Within r²SCAN, Reuss's bound at 300 K, B20 MnSi (P213) is found to have a bulk modulus (Reuss bound) at 300 K calculated with r²SCAN of 169.5 GPa. Measurements on MnSi (P213) find a bulk modulus of 164 GPa.

Within r²SCAN, Ag2BeSiTe4 (I-42m) is found to have a r2SCAN-calculated ε_inf of 9.48.

Within Boltzmann equation in r²SCAN, ZnAlPSe (R3m, rhombohedral) is found to have a proportion of κL due to wave-like phonon tunnelling at 300 K (Boltzmann equation, r2SCAN) of 0.28 %, a max/min LTC anisotropy at 300 K (DFT-r2SCAN + BTE) of 1.34, a 300 K lattice thermal conductivity (LTC) in the lowest-κ direction from r2SCAN Boltzmann transport calculations of 20.09 W/m·K, an average frequency-normalised phonon linewidth at 300 K (Boltzmann transport, r2SCAN) of 0.75 % and an avg. lattice thermal conductivity (LTC) at 300 K with the r2SCAN meta-GGA of 24.6 W/m·K.

The (111) surface of SrGe2O5 (Pbam) was studied in r²SCAN, where its γ_surf equals 1.0 J/m2.

Within HSE, CaSc₄Si₃O₁₃ (P6₃, hexagonal) (temperature: 300) is found to have a lattice thermal conductivity along the c axis at 300 K (BTE, HSE06) of 4.77 W/m·K.

Within HSE, Cu₂ZnGeSeS₃ (Cm, monoclinic) is found to have a theoretical band gap of 1.4 eV.

Sr₂Sn₃O₈ (P6₃mc, hexagonal) was studied in r²SCAN, where its K0 equals 107 GPa.

Within HSE06 with independent particles, CuAu-ordered Ga₀.₅Al₀.₅As (P4̄m2, tetragonal) (wavelength: 589) is found to have an ε∞ (HSE06-IPA) of 8.81.